First-principles data

Pb$_3$CdSnS$_5$ (I4mm) by PBEsol (remark: doubtful: the gap is so narrow that the bands may be crossed or inverted) => calculated band gap 0.04 eV
ordered Sc$_{0.5}$In$_{0.5}$N (P3m1) by B3LYP => calculated band gap 2.95 eV
WRu$_3$ (R$\bar{3}$m) by PBEsol => calculated band gap 0.00 eV
Ba2CdHgS4 (Pmn21) by HSE06@PBE => calculated band gap 2.40 eV
SiWO$_5$ (Pm), ε$_{biax}$ = +0.5% in the (001) plane by PBEsol => calculated band gap 2.55 eV
As$_4$Ga$_3$AlN$_8$ (P3m1) by LDA => calculated band gap 0.00 eV
Ge$_2$Al$_2$O$_5$ (P$\bar{3}$m1), constrained to the Ge$_2$Ga$_2$O$_5$ lattice by HSE06 => calculated band gap 1.17 eV
ordered Sn$_{0.5}$Ge$_{0.5}$O$_2$ (Pnc2), ε$_{biax}$ = +3% in the (001) plane by PBE0@PBE => calculated band gap 3.20 eV
LiNbO3-type lithium tantalate by PBE => calculated band gap 3.75 eV [measured: band gap = 4.8 eV (powder, UV-vis diffuse reflectance)]
ordered Zr$_{0.5}$Hf$_{0.5}$O$_2$ (Cmmm) by HSE06@PBE => calculated band gap 5.54 eV
beta-silicon tetrabromide by r2SCAN+D4 => calculated band gap 4.66 eV
high tridymite (silica) by PBE => calculated band gap 5.38 eV [measured: SiO2 (phase not stated): band gap = 9.0 eV (indirect)]
Mo3ReS6Se2 (#8), (100)-plane biaxial strain: -0.75% by GFN1-xTB (tight binding) => calculated band gap 0.00 eV
tin dioxide (P6$_3$/mmc) by HSE06@PBE => calculated band gap 3.50 eV [measured: SnO2 (rutile, P42/mnm): band gap = 3.62 eV (298 K)]
InAl$_3$PAs$_3$ (Pm) by PBE+D4 => calculated band gap 1.14 eV
indium antimonide (P4/mmm), initial space group Cmmm by r2SCAN => calculated band gap 0.00 eV [measured: InSb (cubic, F-43m): band gap = 0.18 eV (300 K)]
AgFeC2O6 (R-3) by PBE0 (remark: not the ground state) => calculated band gap 3.15 eV
CdI2-type tin diselenide, -2.25% [1$\bar{1}$00] uniaxial strain, lateral dimensions fixed by HSE06@PBE => calculated band gap 0.81 eV [measured: unstrained SnSe2 (P-3m1): band gap = 1.03 eV]
wurtzite indium nitride, ε$_{biax}$ = +2% in the (0001) plane by PBE0 (remark: doubtful: the step to a band edge, which was taken from another method's bands, may not hold here) => calculated band gap 1.25 eV [measured: unstrained InN (wurtzite, P63mc): band gap = 0.7 eV (298 K, approximate)]
Rb$_4$ZnPAs (R3m) by HSE06@PBE => calculated band gap 1.28 eV
Sn$_2$PbSeTe$_2$ (P3m1) by PBEsol (remark: doubtful: the gap is so narrow that the bands may be crossed or inverted) => calculated band gap 0.06 eV
Hf3Si3N8 (R3) by HSE06 => calculated band gap 3.99 eV
tetragonal SiS2 (I-42d) by HSEsol => calculated band gap 3.94 eV
W$_2$RuFe$_3$ (Ama2), ε$_{biax}$ = +0.5% in the (010) plane by PBEsol => calculated band gap 0.00 eV
antifluorite potassium telluride by SCAN => calculated band gap 2.56 eV
Ba$_3$Sc$_2$O$_6$ (I4/mmm) by LDA => calculated band gap 1.92 eV
Ba$_2$TiSnO$_6$ (P4/mmm) by PBEsol => calculated band gap 2.51 eV
SrPbZrTiO$_6$ (Pmm2), +3% [001] uniaxial strain by GW (G0W0 from PBE) => calculated band gap 4.24 eV
HfZr3S8 (P4/mmm), at 5 GPa by PBE => calculated band gap 0.00 eV
SrCd$_2$As$_2$ (P$\bar{3}$m1), +3% [1$\bar{1}$00] uniaxial strain by r2SCANh => calculated band gap 1.08 eV
orthorhombic BaCl2 (Pnma) by HSE06@PBE => calculated band gap 6.47 eV
MgCdGeSiO$_6$ (R3), ε$_{biax}$ = -1.5% in the (0001) plane by PBE0@PBE => calculated band gap 5.83 eV